First-principles data

| formula | symmetry | case | functional | remark | volume [Å³ per atom] | experiment |
|---|---|---|---|---|---|---|
| MgZn4Se2Te3 | R3m | -2% [1-100] uniaxial strain | HSE | - | 27.2 | - |
| MoNi4 | I4/m | -1.5% biaxial strain in the (001) plane | r²SCAN | - | 11.2 | unstrained MoNi4 (I4/m): volume 11.66 Å³/atom (diffraction) |
| SiGe4C | P3m1 | under 3 GPa pressure | r²SCAN | - | 18.2 | - |
| NaRa2O6Br | Fm-3m | - | TM | - | 14.5 | - |
| Ca2OTe | I-42d | - | GGA-PBEsol | - | 23.7 | - |
| gamma-TiAl | P4/mmm | - | optB88-vdW | - | 16.1 | - |
| Pb2CdSnSe4 | P2/m | - | GGA-PBEsol | - | 26.3 | - |
| FeAu2Rh | I-4m2 | at 4 GPa | r²SCAN | - | 15.0 | - |
| VGe | P213 | - | PET-OMat-S (machine-learned potential) | - | 14.6 | - |
| MoAlSb | I4mm | - | HSE | - | 16.8 | - |
| V2Al | Cmcm | under 9 GPa pressure | GGA-PBEsol | - | 13.0 | - |
| PtTe | R-3m | -2.4% [1-100] uniaxial strain | rVV10 | - | 24.3 | unstrained PtTe (R-3m): volume 22.65 Å³/atom (diffraction) |
| Ba2LaNbO6 | I4/m | +1.6% [100] uniaxial strain | GGA-PBEsol | - | 15.9 | unstrained Ba2LaNbO6 (C2/m): volume 16.10 Å³/atom (diffraction) |
| Ag2InGaTe4 | I-4 | under 2 GPa pressure | PET-OMat-S (machine-learned potential) | - | 31.8 | - |
| Zn6SeTe5 | R3 | - | Stillinger-Weber (force field) | - | 27.3 | - |
| NaMgSb | P4/nmm | - | mBEEF | - | 27.0 | volume 27.57 Å³/atom (diffraction) |
| Cu2Al2TeSeS2 | P1 | - | HSE | - | 21.5 | - |
| Mg2RhAl3 | R-3m | - | LAK | - | 16.8 | - |
| CsBaGaCl6 | P312 | - | PBEsol+D3(BJ) | - | 33.6 | - |
| Mo3Rh2Ni | P-6m2 | - | HSE | - | 13.9 | - |
| Ba2Ag2Cd2S5 | C2/m | - | GGA-PBEsol | - | 23.4 | - |
| K2AgSbO4 | I-4 | +2% biaxial strain in the (001) plane | r2SCAN+SOC | - | 18.5 | - |
| Pt2Si | I4/mmm | +1% uniaxial strain along [001] | HSE | - | 15.4 | unstrained Pt2Si (I4/mmm): volume 15.49 Å³/atom (diffraction) |
| hexagonal Mg3BN3 | - | under 8 GPa pressure | PET-OMat-S (machine-learned potential) | - | 11.8 | Mg3BN3 (P63/mmc) at ambient pressure: volume 12.46 Å³/atom (diffraction) |
| VRuPtAu | Pmmm | - | r²SCAN | doubtful | 14.9 | - |
| TiB | Cmcm | - | DFT-LDA | - | 10.2 | TiB (Pnma): volume 10.67 Å³/atom (diffraction) |
| Ti2NbPd | Cmmm | - | OFR2 | - | 16.1 | - |
| LiSc2In | Cmcm | - | GGA-PBEsol | - | 20.9 | - |
| HgZn3SSe3 | P3m1 | - | Stillinger-Weber (force field) | - | 23.3 | - |
| Ga5P2As3 | I-4m2 | - | GFN1-xTB (tight binding) | - | 23.4 | - |
| In6NP5 | Pmm2 | - | r2SCAN+D3(BJ)-ATM | - | 23.5 | - |
| Ta2AuSi | P4/mmm | - | HSE | - | 16.1 | - |